Calculated properties

Crystal; Space group; Theory; Result; observed
Al2Sn2Se5; C2/m; r2SCAN+rVV10 shifted to the HSE06 gap; "calculated absorption onset relative to the band gap 0.60 eV; absorption threshold for vertical transitions at α = 10 μm⁻¹ 1.98 eV; direct optical absorption coefficient α at λ = 589 nm 14 per μm; ideal solar cell efficiency for a 0.5 μm thick absorber with direct absorption only 17.1 %"; -
MoB₃ (molybdenum triboride); R3̄m, #166; r2SCAN; "bare intraband plasma frequency ħω_p 3.01 eV; lowest unscreened intraband plasma energy over electric-field directions 2.96 eV; percentage of solar radiation absorbed by an opaque slab 53 %; daylight transmittance of a 10 nm film 26 %; hyperbolic spectral bandwidth Δ(ħω) 0.00 eV; mean ε2 over 800–2500 nm (interband only, no Drude term) 16"; -
Tl₂HgZn₂I₆; P1̄, #2; r2SCAN+rVV10; "average Tl Bader charge 0.62 e; average Hg Bader charge 0.00 e; average Zn Bader charge 0.79 e; average I Bader charge -0.47 e"; -
angelellite (Fe₄O₃(AsO₄)₂); -; r2SCAN+U; "elastic constant C11 224 GPa; elastic constant C12 92.9 GPa; elastic constant C13 85.7 GPa; elastic constant C22 275 GPa; elastic constant C23 81.5 GPa; elastic constant C33 192 GPa"; -
AgIn₂S₄; Fd3̄m, #227; r2SCAN; "EFG asymmetry parameter η at the S site 0.00; magnitude of CQ(S) 2.60 MHz; highest NQR transition frequency for S 1.30 MHz"; -
Co₆NiPt; C2/m, #12; r2SCAN; "elastic constant C44 157 GPa; elastic constant C55 84.6 GPa; elastic constant C66 141 GPa; elastic constant C15 -36.5 GPa; elastic constant C25 -3.8 GPa; elastic constant C35 51.9 GPa"; -
Y₈NSe₄S₃; R3̄m, #166; r2SCAN; "elastic constant C11 164 GPa; elastic constant C12 48.5 GPa; elastic constant C13 63.3 GPa; elastic constant C33 150 GPa; elastic constant C44 71.1 GPa; elastic constant C14 -24.4 GPa"; -
ScIrO₄; P2₁/c, #14; r2SCAN; "slope of Eg versus pressure 0.9 meV/GPa; calculated volumetric deformation potential of the energy gap -0.17 eV; fractional change in magnetic moment per fractional change in volume 0.61; modulus of hydrostatic compression 192 GPa"; -
La2Zn15In2; R-3m; r2SCAN; calculated bandgap 0.00 eV; -
Bi6O7Cl3F; Pnma; r2SCAN; V/N 17.8 Å³ per atom; volume 17.76 Å³/atom (diffraction)
PdPoBr₂; P2₁/m, #11; r2SCAN+rVV10; "hole effective mass along [010] 0.40 m0; mh* at 13° from [101] 0.46 m0; effective hole mass mh parallel to [101̄] 2.2 m0"; -
Au₆SiBi₂; Fm3̄m, #225; r2SCAN; "reflectance at a wavelength of 450 nm 62 %; reflectance at a wavelength of 550 nm 69 %; reflectance at a wavelength of 633 nm 68 %; reflectance at a wavelength of 650 nm 67 %"; -